Simulation summary

formula; symmetry; system; theory; remark; heat of formation [eV atom⁻¹]; measured
Sn5SbAs6; Cm, monoclinic; -; r2SCAN; -; 0.02; -
BiSbSTe2; Cm, monoclinic; -; PET-OMAD-S (machine-learned potential); -; -0.21; -
VNbCO; R3m, rhombohedral; -; PBE; -; -1.21; -
SnGe4Pb; P3m1; -; rSCAN; doubtful: it includes the strain energy of another functional's geometry; 0.13; -
Zn2SSe; P4/nmm, tetragonal; -; PBEsol; -; -0.48; -
NbMn2 Laves phase; -; FM spin arrangement; PBEsol; doubtful: it includes the strain energy of another functional's geometry; -0.19; NbMn2 (C14 Laves, MgZn2-type, P63/mmc): formation enthalpy -45.04 kJ/mol, or -0.1556 eV/atom (298 K, drop isoperibolic calorimetry in Ni bath)
Ga2AlBN4; P-6m2, hexagonal; -; rev-vdW-DF2; -; -0.20; -
CsLiClBr; R3m; -; WC; -; -1.90; -
Zr3MnFe8; R3m, rhombohedral; -; PBE; -; -0.22; -
Li3La; P4/mmm; -; PET-OMat-S (machine-learned potential); -; 0.26; -
HfGeN2; P4/mmm, tetragonal; -; PET-OMAD-S (machine-learned potential); -; -0.72; -
Ru8GeSi7; R3, rhombohedral; -; vdW-DF-cx; doubtful: it includes the strain energy of another functional's geometry; -0.57; -
LaPd2P2; I4/mmm, tetragonal; -; revTPSS; doubtful: it includes the strain energy of another functional's geometry; -1.03; -
PbSiGe2; P3m1, trigonal; -; LDA; -; 0.25; -
In3AlO6; R32; -; LDA; doubtful: it includes the strain energy of another functional's geometry; -2.15; -
TiC3O8; C2, monoclinic; -; MACE-MPA-0 (machine-learned potential); -; -1.52; -
MgZn7O8; R3m, rhombohedral; -; PBEsol+D3; -; -1.78; -
Li16Sb2N8O; R-3, rhombohedral; -; PBE; -; -0.60; -
BaGe2O5; P-1, triclinic; -; LDA; doubtful: it includes the strain energy of another functional's geometry; -2.34; -
NbMoSe2Te2; P-6m2; -; optB88-vdW; -; -0.55; -
Sc4In2SbAs; P4/mmm; -; PBEsol; -; -0.65; -
RuNiAl2; P4/mmm, tetragonal; -; PBEsol; -; -0.69; -
Cu6MnO8; R-3m, rhombohedral; -; PBEsol; doubtful: it includes the strain energy of another functional's geometry; -0.77; -
RuCo3; Cmc2_1, orthorhombic; -; PBE; -; 0.11; -
TiRuNiIr; P4mm, tetragonal; -; PBEsol; -; -0.19; -
Ga5AlP4As2; P3m1, trigonal; -; PBEsol; -; -0.22; -
Sr2ZrTiO6; P4mm, tetragonal; -; PBE; -; -3.32; -
Cd2SeTe; R-3m; -; LDA; doubtful: it includes the strain energy of another functional's geometry; -0.32; -
Heusler Cu2NiSn; -; -; r2SCAN+rVV10; -; 0.05; Cu2NiSn (alloy, Fm-3m): formation enthalpy -56.39 kJ/mol (298 K, tin solution drop calorimetry)
WS3; P-42_1m, tetragonal; -; SCAN; doubtful: it includes the strain energy of another functional's geometry; -0.23; -
Cd6ZnS7; I-4m2, tetragonal; -; PBE; doubtful: it includes the strain energy of another functional's geometry; -0.66; -
Sn4S2SeTe; Pmmm; -; PBEsol; -; -0.36; -